DFT results

ZrSnS₃Se [P3m1, #156]; MS2; theoretical widest gap near the Fermi level: 0.958 eV; theoretical gap between filled and empty levels: 0.958 eV
Sc3Al2N5 [R-3m], neutral Sc vacancy (site 2 of 2), 40-atom cell; PBEsol; theoretical widest gap near the Fermi level: 0.679 eV; theoretical gap between filled and empty levels: 0.000 eV
Cu₂InGaO₄ [P3̄m1, #164], substitutional Hg impurity at the In site (Hg_In), site fraction 1/4; PBEsol; theoretical widest gap near the Fermi level: 0.251 eV; theoretical gap between filled and empty levels: 0.000 eV
ordered GeS₀.₂₅Se₀.₇₅ [Pm, #6], substitutional B impurity at the Ge site (B_Ge) (site 3 of 4), site fraction 1/16; HSEsol (remark: doubtful); theoretical widest gap near the Fermi level: 0.598 eV; vs experiment: GeS0.25Se0.75 (alloy, Pnma): band gap 1.27 eV (nanostructure, diffuse reflectance)
wurtzite MgTe, neutral Mg vacancy (V_Mg), supercell of 36 atoms; r2SCAN; theoretical widest gap near the Fermi level: 2.773 eV; theoretical gap between filled and empty levels: 0.000 eV; vs experiment: undoped MgTe (β, wurtzite, P63mc): band gap 3.49 eV (direct)
Cs₂SrV₄O₁₂ [P4/mmm, #123]; HSE03; theoretical widest gap near the Fermi level: 3.823 eV; theoretical gap between filled and empty levels: 3.823 eV
GaAlO₃ [R3c, #161], substitutional Hg impurity at the Ga site (Hg_Ga), site fraction 1/8; PBE+D3 (remark: doubtful: a missing or small moment may come from starting with too little spin, or none); theoretical widest gap near the Fermi level: 3.024 eV; theoretical gap between filled and empty levels: 0.000 eV; vs experiment: GaAlO3 (alloy, R-3c): band gap 6.45 eV (film, XPS energy-loss onset)
In2AlGaP2As2 [Fmm2], Pb substituting for Al, 1 in 4; r²SCAN+rVV10; theoretical widest gap near the Fermi level: 0.444 eV; theoretical gap between filled and empty levels: 0.000 eV
ordered MoS₁.₅Se₀.₅ [P3m1, #156]; PBE+D3(BJ); theoretical widest gap near the Fermi level: 0.686 eV; theoretical gap between filled and empty levels: 0.686 eV; vs experiment: MoS1.5Se0.5 (alloy, P63/mmc): optical gap 1.79 eV (1 layer, photoluminescence)
gamma-Ge₃N₄; PBEsol0; theoretical widest gap near the Fermi level: 4.040 eV; theoretical gap between filled and empty levels: 4.040 eV
HfZr3O8 [P-4m2], N substituting for O (site 2 of 4), 12.5% N; PBEsol; theoretical widest gap near the Fermi level: 1.335 eV; theoretical gap between filled and empty levels: 0.000 eV
orthorhombic BaCl₂ [Pnma, #62], neutral Ba vacancy (V_Ba), supercell of 24 atoms; PBE; theoretical widest gap near the Fermi level: 4.644 eV; theoretical gap between filled and empty levels: 0.000 eV
Pb₆SSe₃Te₂ [Pm, #6]; PBEsol; theoretical widest gap near the Fermi level: 0.306 eV; theoretical gap between filled and empty levels: 0.306 eV
Mg2SiO4 [Fd-3m], Sb substituting for Si, 1 in 4; HSEsol; theoretical widest gap near the Fermi level: 2.869 eV; theoretical gap between filled and empty levels: 0.000 eV; vs experiment: undoped Mg2SiO4 (forsterite, Pnma): band gap 8.7 eV (300 K, normal-incidence specular reflectance)
In5P3As2 [Cm], Sb substituting for As (site 2 of 2), 1 in 6; HSE03; theoretical widest gap near the Fermi level: 0.490 eV; theoretical gap between filled and empty levels: 0.490 eV; vs experiment: In5P3As2 (alloy, F-43m): band gap 0.93 eV (film, 4 K, photoluminescence)
Pb₂AlTaO₆ [P4/mmm, #123]; PBEsol; theoretical widest gap near the Fermi level: 1.426 eV; theoretical gap between filled and empty levels: 1.426 eV
MgSnO₂ [Pm, #6], substitutional Al impurity at the Mg site (Al_Mg) (site 2 of 3), site fraction 1/6; PBEsol+D3(BJ) (remark: doubtful); theoretical widest gap near the Fermi level: 1.544 eV
ordered Hf₀.₇₅Zr₀.₂₅O₂ [I4̄2m, #121], substitutional Bi impurity at the Hf site (Bi_Hf) (site 1 of 2), site fraction 1/6; PBEsol; theoretical widest gap near the Fermi level: 3.195 eV; theoretical gap between filled and empty levels: 0.000 eV
ordered MoS₀.₅Se₁.₅ [P3̄m1, #164]; r²SCAN+D3(BJ); theoretical widest gap near the Fermi level: 0.674 eV; theoretical gap between filled and empty levels: 0.674 eV
cubic BaSnO3 [Pm-3m], neutral Ba vacancy, 35-atom cell; PBEsol; theoretical widest gap near the Fermi level: 0.793 eV; theoretical gap between filled and empty levels: 0.000 eV; vs experiment: undoped BaSnO3 (cubic perovskite, Pm-3m): band gap 2.95 eV (single crystal, optical transmission)
Ba3Sc2S6 [Fmmm], La substituting for Ba (13-fold site), 1 in 9; PBEsol; theoretical widest gap near the Fermi level: 1.049 eV; theoretical gap between filled and empty levels: 0.000 eV
CdCr₂Se₄ spinel; revTPSS; theoretical widest gap near the Fermi level: 0.534 eV; theoretical gap between filled and empty levels: 0.534 eV; vs experiment: band gap 1.32 eV (spinel)
ZrSi₅C₆ [R3, #146], neutral Zr on the Si site (Zr_Si) (site 3 of 3), supercell of 24 atoms; LDA; theoretical widest gap near the Fermi level: 1.067 eV; theoretical gap between filled and empty levels: 1.067 eV
HfSnS₂Se₂ [P3m1, #156], substitutional F impurity at the S site (F_S) (next to 3 Hf), site fraction 1/8; HSE06 (remark: doubtful: the moment doesn't fit the electron count, so bands are partly filled on this k-mesh); theoretical widest gap near the Fermi level: 1.310 eV; theoretical gap between filled and empty levels: 0.000 eV; net spin moment of the cell: 0.500 μB; largest spin moment on one atom: 0.075 μB
CsMnSb [P4/nmm]; PBE; theoretical widest gap near the Fermi level: 0.668 eV; theoretical gap between filled and empty levels: 0.668 eV
Si₂N₂O [Cmc2₁, #36], neutral N vacancy (V_N), supercell of 30 atoms; HSE06@PBE; theoretical widest gap near the Fermi level: 2.177 eV; theoretical gap between filled and empty levels: 1.671 eV; net spin moment of the cell: 1 μB; largest spin moment on one atom: 0.177 μB
PbBr₂, substitutional Sb impurity at the Pb site (Sb_Pb) in a sheet, dopant: Sb, 25%; HSE06 (remark: doubtful); theoretical widest gap near the Fermi level: 1.379 eV
Cu6Hg3As4S12 [R3]; r²SCANh+D4; theoretical widest gap near the Fermi level: 1.224 eV; theoretical gap between filled and empty levels: 1.224 eV
Cs6AuCuO2 [P-6m2]; HSE06; theoretical widest gap near the Fermi level: 2.324 eV; theoretical gap between filled and empty levels: 2.324 eV
La₃YO₆ [P3m1, #156], neutral O vacancy (V_O) (site 5 of 6), supercell of 40 atoms; HSE06@PBE; theoretical widest gap near the Fermi level: 3.909 eV; theoretical gap between filled and empty levels: 1.657 eV
GaInO₃ [R3, #146], substitutional Zn impurity at the In site (Zn_In) (3-fold site), dopant: Zn, 25%; PBEsol; theoretical widest gap near the Fermi level: 1.737 eV; theoretical gap between filled and empty levels: 0.000 eV; vs experiment: undoped GaInO3 (β-Ga2O3 type, C2/m): band gap 3.3 eV (approximate)
Be3ZnO4 [I-42m], under +0.5% of biaxial strain in the (001) plane; PBE+D3(BJ); theoretical widest gap near the Fermi level: 4.475 eV; theoretical gap between filled and empty levels: 4.475 eV